Computed values

Task: estimate the GLLB-SC result for ScGaAl2N4 (No. 111).
Answer: computed electronic band gap 4.95 eV

Task: estimate the r²SCAN result for La2LuAlO6 (P-6m2).
Answer: computed electronic band gap 3.84 eV

As measured, AlN (phase not stated) has a band gap of 6.0 eV (gate dielectric).
Task: estimate the GW (G0W0@PBE) result for aluminum nitride (No. 225) (-2% equibiaxial strain in (111)).
Answer: computed electronic band gap 6.23 eV

Experimentally, Zn0.75Mg0.25S (alloy, P63mc) has a band gap of 3.95 eV (film, 300 K, optical transmission).
Task: estimate the HSE06 result for MgZn3S4 (No. 156) (-0.75% equibiaxial strain in (0001)).
Answer: computed electronic band gap 3.60 eV

When unstrained LiBiO3 (Pccn) is measured, the optical gap is 1.8 eV (diffuse reflectance).
Task: estimate the PBEsol result for lithium bismuthate (No. 148) (at the lattice parameters of LiNbO3).
Answer: computed electronic band gap 1.43 eV

Q: What does PBEsol give for GeZr2TiO8 (No. 115) (at the lattice parameters of HfZr2TiO8)?
A: The computed electronic band gap is 0.79 eV.

Measurements on Sb2Te3 (R-3m) at ambient pressure find a band gap of 0.3 eV (300 K).
Q: What does HSE06 give for antimony(III) telluride (No. 166) (8 GPa)?
A: The computed electronic band gap is 0.00 eV.

Measurements on BaTiO3 (P4mm) find a band gap of 3.2 eV (undoped).
Task: estimate the GW (G0W0@PBE) result for BTO (No. 38).
Answer: computed electronic band gap 4.02 eV

In experiments on unstrained Ba2YTaO6 (Fm-3m), the band gap is 4.6 eV (powder, diffuse reflectance).
Q: What does PBE give for barium yttrium tantalate (No. 225) (uniaxial strain ε = -2% along [110])?
A: The computed electronic band gap is 3.33 eV.

Q: What does PBE give for FeCoPtNi (No. 47) (+0.75% equibiaxial strain in (001))?
A: The computed electronic band gap is 0.00 eV.

Task: estimate the PBEsol result for TaNbO5 (No. 11).
Answer: computed electronic band gap 1.91 eV

Q: What does PBEsol give for GeIn2S2Te2 (No. 44) (at the lattice parameters of GeSb2S2Te2)?
A: The computed electronic band gap is 0.00 eV.

Task: estimate the r²SCAN result for Ga5B2N7 (R3m).
Answer: computed electronic band gap 2.86 eV

Q: What does LDA+U give for titanium orthosilicate (No. 216) (+0.75% equibiaxial strain in (001))?
A: The computed electronic band gap is 4.22 eV.

Task: estimate the LDA result for Co2Ag3Al (No. 10).
Answer: computed electronic band gap 0.00 eV

Q: What does r2SCANh give for KRbInCuCl6 (No. 216)?
A: The computed electronic band gap is 0.90 eV.

Q: What does GW (G0W0@PBE) give for HfSnS2Se2 (P3m1) (-0.75% uniaxial strain along [11-20])?
A: The computed electronic band gap is 1.32 eV.

When unstrained ZrO2 (tetragonal, P42/nmc) is measured, the band gap is 5.8 eV.
Q: What does PBEsol give for ZrO2 (P42/nmc) (-1.5% biaxial strain in the (001) plane, other dimensions held)?
A: The computed electronic band gap is 4.04 eV.

Task: estimate the PBE result for MgCdZn2O4 (No. 38) (+1.2% equibiaxial strain in (001)).
Answer: computed electronic band gap 0.75 eV

Q: What does PBE0 give for Li2ZnTiH8 (No. 2)?
A: The computed electronic band gap is 3.13 eV.

Q: What does LDA (VWN) give for CoPtNi2Si4 (No. 11) (+0.8% equibiaxial strain in (001))?
A: The computed electronic band gap is 0.00 eV.

Experimentally, WTe2 (1T', 6-layer polytype) has a band gap of 0.06 eV (quantum spin Hall monolayer on bilayer graphene/6H-SiC, scanning tunneling spectroscopy).
Q: What does GW (G0W0@PBE) give for tungsten telluride (No. 160)?
A: The computed electronic band gap is 1.12 eV.

Task: estimate the AM05 result for LaYAl2O6 (No. 155).
Answer: computed electronic band gap 4.52 eV

Q: What does rSCAN give for La2MnFeO6 (No. 148) (remark: not the ground state)?
A: The computed electronic band gap is 0.00 eV.

Q: What does rev-vdW-DF2 give for H2CoO2 (No. 164)?
A: The computed electronic band gap is 0.00 eV.

Q: What does vdW-DF give for Sr2ZrHfO6 (No. 38)?
A: The computed electronic band gap is 3.60 eV.

Q: What does LDA give for LuInTa2O8 (No. 3) (under biaxial strain of +3% in the (001) plane, other dimensions fixed)?
A: The computed electronic band gap is 3.39 eV.

Q: What does LDA give for Ag3Cu3Sn2 (No. 25) (-0.75% equibiaxial strain in (100))?
A: The computed electronic band gap is 0.00 eV.

Experiment gives unstrained RbCl (NaCl type, Fm-3m) a band gap of 8.2 eV.
Q: What does HSE06 give for B2 rubidium chloride (under biaxial strain of +3% in the (111) plane, other dimensions fixed)?
A: The computed electronic band gap is 5.82 eV.

Task: estimate the AM05 result for LiBSe2 (No. 156) (under biaxial strain of +3% in the (0001) plane, other dimensions fixed).
Answer: computed electronic band gap 0.00 eV

In experiments on ZnSnP2 (I-42d), the band gap is 1.62 eV.
Q: What does HSE06@PBE give for zinc tin phosphide (No. 43) (ordered variant in I-42d)?
A: The computed electronic band gap is 1.83 eV.

When InAs (zinc blende, F-43m) is measured, the band gap is 0.36 eV.
Task: estimate the optB88-vdW result for indium(III) arsenide (No. 129).
Answer: computed electronic band gap 0.00 eV